Computed values

Within r2SCAN, barium bromate (space group Fdd2) is found to have a net moment of 0.00 μB/atom. Within r2SCAN, K<sub>2</sub>Zn<sub>3</sub>S<sub>4</sub> (space group Ibam) is found to have an energy of formation of -1.15 eV/atom. Within r2SCAN, Rb<sub>2</sub>Sn<sub>2</sub>O<sub>3</sub> (space group Imma) is found to have a density of 4.64 g/cm³ and a cohesive energy of 3.93 eV/atom. Within r²SCAN+rVV10, the (102) surface of ThAuAs (space group Pnma) is found to have a surface energy of 0.93 J/m2. BaCdOSe (space group P6<sub>3</sub>mc) (face: (1 1 6)) was studied in a learned potential, on slabs that it relaxed and DFT didn't, where its mean surface energy of the equilibrium shape, from slabs that a learned potential relaxed and DFT didn't equals 0.66 J/m², its share of the equilibrium shape on its main form of face, from slabs that a learned potential relaxed and DFT didn't equals 66 %, its flatness of the equilibrium shape, from slabs that a learned potential relaxed and DFT didn't equals 1, its elongation of the equilibrium shape, from slabs that a learned potential relaxed and DFT didn't equals 1.97, its sphericity of the equilibrium shape, from slabs that a learned potential relaxed and DFT didn't equals 0.88 and its share of the equilibrium shape on {116}, from slabs that a learned potential relaxed and DFT didn't equals 34 %. YBi<sub>2</sub>O<sub>4</sub>Br (space group P4/mmm) was studied in r2SCAN, where its density equals 7.74 g/cm³, its energy above competing phases equals -72 meV/atom and its cohesive energy equals 4.83 eV/atom. Within HSE06+D3, CdAlI<sub>4</sub> (space group P-1) is found to have a computed least direct gap of 3.40 eV, a density of 4.85 g/cm³ and an energy above competing phases of 17 meV/atom. Within r2SCAN, reidite (zirconium(IV) silicate) (space group I4<sub>1</sub>/a) is found to have a volume of 9.8 Å³/atom. As measured, ZrSiO4 (I41/a) has a volume of 9.81 Å³/atom (diffraction). Within r²SCAN+rVV10, Th3Si5 (space group P-62m) is found to have an energy of formation of -0.66 eV/atom. In the lab, Th3Si5 (hexagonal, P6/mmm) shows a formation enthalpy of -486.2 kJ/mol (298 K). Within our DFT code (PBEsol), ZrO2: monoclinic ZrO2 with 2 H added, structure 93cd65 is found to have an energy from the start of -0.84 eV. Within our DFT code (PBE) with saddles, polycrystalline Al containing 0.25% Y (grain size 60 nm, Σ5(310) boundaries) is found to have an activation energy of the metal in the covered boundary of 1.13 eV, a solute left in the grains of 0.037 at%, a segregation energy of -1.39 eV and a log10 of the lifetime in hours of 3.55. Within PBEsol, RhIr<sub>2</sub>Te<sub>2</sub>Se<sub>4</sub> (space group C2/m) is found to have a net moment of 0.00 μB/atom. Al2O3: α-Al2O3 with 1 C and 2 H added, structure 953a60 was studied in our DFT code (PBEsol), where its energy from the start equals 0.17 eV. The (001) surface of β-bismuth orthoarsenate was studied in HSE06, with the vacuum from r²SCAN+rVV10, where its ionisation energy by HSE06 equals 8.32 eV and its electron affinity by HSE06 equals 3.91 eV. SmRuGe (space group P4/nmm) was studied in PBEsol, where its density equals 8.96 g/cm³ and its states at Fermi level equals 0.85 per eV per atom. Ba<sub>4</sub>SbI<sub>5</sub> (space group Immm) was studied in r²SCAN+rVV10, where its net moment equals 0.00 μB/atom. Si: the Si(001) surface with 1 Cl and 2 H added, structure 3ee39a was studied in r2SCAN, where its energy from the start equals -1.49 eV. The (10-10) surface of NiAs-type scandium monotelluride was studied in PBE, where its work function equals 3.70 eV. The (100) surface of demicheleite-(Cl) (bismuth thiochloride) was studied in r²SCAN+rVV10, where its ionization energy equals 7.23 eV. KCoS2 (space group P63/mmc) was studied in r²SCAN+rVV10, where its energy of formation equals -0.83 eV/atom. CdRh<sub>2</sub>Se<sub>4</sub> (space group Fd-3m) was studied in HSE06, where its computed least direct gap equals 1.51 eV. Within r2SCAN, interstitial H in SmOsSi3 (space group I4mm) (remark: 4f moments left out) is found to have a binding energy of one added H atom of -0.38 eV, a volume that one added H atom takes up of 2.4 Å³ and a change of the cell's net moment with one H atom added of 0.00 μB. ZIF(Be) with Cl at each of ligand sites 2, 4 and 5 was studied in our DFT code (PBE-D3), where its refractive index equals 1.539, its static permittivity equals 2.62 and its largest sphere that fits equals 8.19 Å. 4H-SiC with aluminum doping of 10^19.55 cm⁻³ for a growth temperature of 1700 °C and an anion share of 1 was studied in VASP (PBEsol with hybrid band edges), where its log10 of the holes per cm³ equals 17.11, its acceptor level equals 0.354 eV, its log10 of the compensating charge per cm³ equals 16.71 and its supersaturation equals -0.0596 eV.